Na2LiSe3 (P1) by HSE06 hybrid DFT -> calculated band gap 1.2 eV
PbSiO3 (Pcca) by HSE06 hybrid DFT -> calculated smallest direct gap 4.51 eV
K3AuSe2 (R-3c) by r2SCAN meta-GGA -> enthalpy of formation -1.1 eV/atom
ZrNi2Be3 (P6/mmm) by r2SCAN meta-GGA -> shear modulus 87 GPa, modulus of elasticity 223 GPa
K2PdC4 (P-3m1) by r2SCAN meta-GGA -> calculated band gap 1.6 eV
ZnBe2MoN4 (I-4) by r2SCAN meta-GGA -> enthalpy of formation -0.7 eV/atom
CsMnAu4Zn3 (Cm) by r2SCAN meta-GGA -> bulk modulus B0 67 GPa
Rb2LiLuSb2 (Ibam) by r2SCAN meta-GGA -> cell volume per atom 36 A^3/atom
Hf3Ni2Rh3B (P-62m) by r2SCAN meta-GGA -> ρ 12.70 g/cm³, ΔE vs. competing phases 12 meV per atom, cohesive energy of the solid 6.48 eV/atom, density of states at the Fermi level 0.30 per eV per atom
NaMn2O4 (C2/m) by r2SCAN meta-GGA -> ρ 4.69 g/cm³, cohesive energy of the solid 4.66 eV/atom
Ti2Cu2Sn (P4/mbm) by r2SCAN meta-GGA -> enthalpy of formation -0.2 eV/atom
BaEr2NiO5 (Immm) by DFT (PBE) -> cell volume per atom 14 A^3/atom [measured: volume = 13.53 Å³/atom (diffraction)]